Simulation summary

When orthorhombic InGaB2P4 in No. 38 is calculated with DFT-PBEsol, the N(E) within ~0.2 eV of EF is 0.019 states/eV per atom, the G_VRH is 65.50 GPa, the Young's modulus (Voigt–Reuss–Hill average) is 163.2 GPa, the polycrystalline Poisson's ratio ν (Hill average) is 0.246, the Vickers hardness HV from an empirical formula is 9.891 GPa and the isotropic aggregate VP is 6.854 km/s.

When tetragonal Ni2AuIn in No. 123 is calculated with DFT-PBEsol, the frequency of the lowest Γ-point optical mode (negative values denote imaginary frequencies) is 102.0 1/cm.

We ran DFT-r2SCAN on tetragonal SrSnSSe in No. 123 (at the lattice parameters of SrPbSSe) and found that its theoretical band gap is 0.4 eV.

When tetragonal NbRhZn in No. 107 is calculated with AM05, the N(E) within ~0.2 eV of EF is 0.689 states/eV per atom and the average Fermi velocity is 2.865 10⁵ m/s.

When trigonal PbPtWO6 in No. 149 is calculated with DFT-PBEsol, the me* is 0.86 m₀.

When monoclinic LiNbF6 in No. 12 is calculated with DFT-PBEsol (remark: without LO-TO splitting), the maximum zone-center phonon frequency (no LO-TO splitting) is 682 1/cm.

We ran M06-SX on CaNi2Ga in R-3m and found that its theoretical band gap is 0.0 eV.

We ran DFT-r2SCAN on ScCuSi in P-62m (remark: doubtful) and found that its ρph(300 K) in the ab plane is 42.84 uOhm cm, its c-axis resistivity due to electron-phonon scattering at 300 K is 17.77 uOhm cm, its total EPC strength λ is 0.120 and its electron mean free path at 300 K is 15.78 nm.

When orthorhombic GaIn4N5 in No. 44 is calculated with DFT-r2SCAN (remark: doubtful: the gap is so narrow that the bands may be crossed or inverted), the theoretical band gap is 0.1 eV. In the lab, Ga0.2In0.8N (alloy, P63mc) shows a band gap of 0.98 eV (film, 10 K, photoluminescence).

When wurtzite AlN in No. 186 ((11-20) in-plane biaxial strain of -0.8%) is calculated with DFT-r2SCAN, the lattice parameter a is 3.090 angstrom, the c-axis length is 4.935 angstrom, the ρ_calc is 3.314 g/cm^3, the mean NN distance is 1.878 angstrom, the shortest center-to-vertex distance in the Al coordination polyhedron is 1.878 angstrom and the maximum first-shell bond length around aluminum is 1.890 angstrom. In experiments on unstrained AlN (2H, P63mc), the density is 3.26 g/cm³. In experiments on unstrained AlN (wurtzite, P63mc), a = 3.11, c = 4.98 Å (300 K).

We ran PET-OMat-S (machine-learned potential) on cubic LaCu5 in No. 216 and found that its isotropic aggregate VP is 3.818 km/s, its transverse elastic wave velocity in the polycrystal is 1.512 km/s and its Debye temperature derived from elastic moduli is 204.5 K. Experiment gives LaCu5 (Haucke compound, P6/mmm) a Debye temperature of 258.9 K (polycrystal, calorimetric, low-temperature calorimetry).

When trigonal Ga2NAs in No. 156 ((11-20) in-plane biaxial strain of +0.5%) is calculated with DFT (LDA), the atomic volume is 16 Å3/atom.

We ran DFT-PBEsol on tetragonal GeS2 in No. 122 (under 2 GPa pressure) (remark: without LO-TO splitting) and found that its maximum zone-center phonon frequency (no LO-TO splitting) is 402 1/cm.

We ran DFT-PBEsol on tetragonal K2Ca2PAs in No. 99 and found that its Debye temperature derived from elastic moduli is 232.5 K.

When monoclinic Ca2VAsO7 in No. 8 (ε = +1% along [100], all other strain components zero) is calculated with DFT-r2SCAN, the frequency of the lowest Γ-point optical mode (negative values denote imaginary frequencies) is 108.3 1/cm, the average high-frequency dielectric constant is 3.144 and the orientationally averaged refractive index in the long-wavelength limit is 1.773.

When rhombohedral Ba3Lu4O9 in No. 148 is calculated with DFT-r2SCAN, the frequency of the lowest Γ-point optical mode (negative values denote imaginary frequencies) is -98.21 1/cm, the average high-frequency dielectric constant is 4.020, the orientationally averaged refractive index in the long-wavelength limit is 2.005 and the birefringence Δn (ne − no) is 0.042.

When InTi2C in R3m (on the lattice of MgTi2C) is calculated with r²SCAN+SOC, the theoretical band gap is 0.0 eV. Experiment gives unstrained InTi2C (P63/mmc) a band gap of 0 eV (a metal, no gap).

When RbNa2CuO2 in I4/mmm is calculated with WC (remark: doubtful), the direction-averaged hole mass mh (harmonic mean) is 2.551 m₀.

When trigonal CdZn5S4Se2 in No. 156 (sheared by +1.12% between the [11-20] and [1-100] axes) is calculated with DFT-PBEsol, the strain-induced change in total energy is 0.230 meV/atom and the shear stress is 0.314 GPa.

When orthorhombic Ba2Cd3AgGe4 in No. 21 is calculated with vdW-DF3-opt1, the formation energy from the elements is -0.4 eV atom⁻¹.

When trigonal Eu2O2Se in No. 164 (ε = -3% along [11-20], all other strain components zero) is calculated with DFT-PBEsol (remark: without LO-TO splitting), the maximum zone-center phonon frequency (no LO-TO splitting) is 409 1/cm.

When trigonal SnPbSi2Se6 in No. 149 is calculated with DFT (LDA) (remark: without LO-TO splitting), the maximum zone-center phonon frequency (no LO-TO splitting) is 516 1/cm.

When tetragonal YAg2Zn2 in No. 139 is calculated with DFT (LDA), the N(E) within ~0.2 eV of EF is 0.548 states/eV per atom.

When Ag2CdGeS2Se2 in Fmm2 is calculated with DFT-r2SCAN (remark: doubtful), the direction-averaged hole mass mh (harmonic mean) is 0.254 m₀.

We ran BEEF-vdW on tetragonal W4Ru in No. 139 (at the lattice parameters of W4Ag) and found that its N(E) within ~0.2 eV of EF is 1.247 states/eV per atom.

We ran BEEF-vdW on cubic Ca4Zr3PbO12 in No. 229 and found that its bulk modulus B0 is 143 GPa.

We ran DFT-PBEsol on trigonal LiNaHgF6 in No. 149 and found that its theoretical band gap is 0.0 eV.

We ran DFT-PBEsol on rhombohedral NiSnO3 in No. 148 (-1.5% strain applied along the [11-20] axis) and found that its largest on-site spin moment is 1.567 Bohr magnetons, its strain-induced change in total energy is 1.562 meV/atom and its uniaxial stress (tension positive) is -2.992 GPa.

When Na2HgS2 in I4/mmm is calculated with DFT-r2SCAN, the me* is 0.38 m₀.

When Ag2HgBr2I2 in P1 (+0.75% biaxial strain in the (010) plane) is calculated with DFT-r2SCAN, the frequency of the lowest Γ-point optical mode (negative values denote imaginary frequencies) is 21.49 1/cm, the average high-frequency dielectric constant is 4.560 and the orientationally averaged refractive index in the long-wavelength limit is 2.135.

When tetragonal AlGa3N4 in No. 121 is calculated with r²SCAN+D3(BJ), the frequency of the lowest Γ-point optical mode (negative values denote imaginary frequencies) is 209.8 1/cm, the average high-frequency dielectric constant is 5.084, the orientationally averaged refractive index in the long-wavelength limit is 2.255 and the birefringence Δn (ne − no) is -0.002.

We ran DFT-HSE06 on Ta4GaC2P in P-6m2 (remark: without LO-TO splitting) and found that its maximum zone-center phonon frequency (no LO-TO splitting) is 672 1/cm.